Ag₃CuNi₂Sn₂ in No. 38, neutral Ni_Cu, 32 atoms/cell; PBEsol; DOS within ~0.4 eV of E_F: 0.484 states/eV per atom
Co₆TaW in No. 187, Pt_Co (site 1 of 2), x_Pt = 8.33%; PBEsol; a: 5.135 Å; lattice parameter c: 4.110 Å; ⟨d⟩ from the doped site to its 12 NNs: 2.568 Å; change in cell volume per atom: 3.381 %
Ru6Ga5Al in Pmmm, neutral Ga vacancy (site 2 of 3), 24-atom cell, from the pure elements; PET-OMAD-S (machine-learned potential); E_form: 3.4 eV
Ga3AlP2As2 in P3m1, neutral Al interstitial, 32-atom cell, from the pure elements; PBE (remark: doubtful: it includes the strain energy of another functional's geometry); E_form: 2.4 eV
Ge₂InO₇Sc in No. 5; RPBE (remark: doubtful: it includes the strain energy of another functional's geometry); formation enthalpy: -1.9 eV/atom
AlB₂P₃(11-20) in No. 156, 8.5 Å thick film; PBE; surface energy σ: 0.8 J m⁻²
AlGaP₂ in No. 115, neutral V_Ga, 32 atoms/cell; PBE; mean outward NN displacement Δr around the defect: -0.054 Å; largest displacement magnitude among host-lattice atoms: 0.055 Å
fcc copper; r²SCAN+rVV10; volume per atom: 11 Å3/atom; vs experimental value: volume 11.49 Å³/atom (180 K, diffraction)
LiBiBr4 in C2/m, sheet, 1 layer; HSE06@PBE; CBM depth below vacuum: 4.2 eV
TiWAsP in Imm2, (010) surface, 8.3 Å film; PBEsol; E_vac − E_F: 4.6 eV
GeSi₃Sn₂ in No. 44; PBE; lowest ω_opt(Γ) (< 0 if imaginary): 58.46 cm⁻¹
MnFeCo in Fmm2, (100) surface, 6.8 Å film; PBE; net magnetic moment μ: 2.4 μ_B/atom
S₇Se₂ in No. 1; PBE+D3(BJ) (remark: doubtful); volume per atom: 23 Å3/atom
B₂MgO₆Sn in No. 148, Si_B, x_Si = 25%; PBE; calculated largest E_g near the Fermi energy: 1.865 eV; calculated highest occupied to lowest unoccupied eigenvalue gap: 0.000 eV
HfTiSO in P3m1, neutral Ti-on-Hf antisite, 36-atom cell; r2SCAN; calculated highest occupied to lowest unoccupied eigenvalue gap: 0.000 eV
LuNi₄Sn in No. 216, neutral V_Lu, 24-atom host supercell, chemical potentials taken from the elemental phases; PET-OMat-S (machine-learned potential); E_form: 2.5 eV
AlIn₂N₅Sc₂(010) in No. 44, 6.8 Å thick film; PBE; average nearest-neighbor distance: 2.193 Å; slab thickness between the outermost nuclei: 4.712 Å; closest atom–atom distance: 2.050 Å
H₂Mg₂O₃ in No. 164; HSE06@PBE; calculated band gap E_g: 6.0 eV
La₂ScTl₉ in No. 164; PBEsol; volume per atom: 26 Å3/atom
MoN₃W₂ in No. 156, Sb_Mo (site 2 of 2), 1 out of 8; SevenNet-0 (machine-learned potential); energy of substitution: 1.3 eV
AlCuGe₂P₄ in No. 82, Sn_Al, 1 out of 4; PET-MAD-S 1.6 (machine-learned potential); energy of substitution: 1.6 eV
As₄GaIn₃ in No. 215, Si_Ga, 1 out of 4; PBE; a: 6.082 Å; ⟨d⟩ from the doped site to its 4 NNs: 2.453 Å; change in cell volume per atom: 0.202 %
cubic CsO4Cl in F-43m, neutral Cs vacancy, 24-atom cell, from the pure elements; MACE-MPA-0 (machine-learned potential); E_form: 5.7 eV
HgP₄(010) in No. 14, 10.4 Å thick film; PBEsol; ionization potential (IP): 5.0 eV
rock-salt hafnium carbide(110), 9.8 Å thick film; r2SCAN; E_vac − E_F: 3.5 eV; vs experimental value: HfC (Fm-3m): work function 3.4 eV
In3Al2P5 in I-4m2; PBEsol; conduction-band effective mass: 0.16 m_e
I₄LiNa₃ in No. 221; PBEsol; average high-frequency dielectric constant: 3.636; direction-averaged n(0): 1.907; double refraction (n_e − n_o): 0.000
3R-molybdenum disulphide in No. 160, 2D slab, 4 monolayers; LDA (remark: doubtful); ionization potential (IP): 5.3 eV; vs experimental value: MoS2 (2H monolayer, P63/mmc): ionisation energy 6.02 eV (monolayer, UPS)
Al₅Ga₃S₂Se₃Te₃ in No. 6; PET-OMAD-S+D3(BJ) (machine-learned potential); K_0: 36 GPa
Ba₂SnO₄ (barium orthostannate), (001)-oriented film, ~13 Å thick; HSE06@PBE; ionization potential (IP): 5.0 eV
AlN₂OTa in No. 9; PBE; volume per atom: 17 Å3/atom
KMnP in P4/nmm; PBE (remark: not the ground state); volume per atom: 26 Å3/atom; vs experimental value: volume 22.77 Å³/atom (diffraction)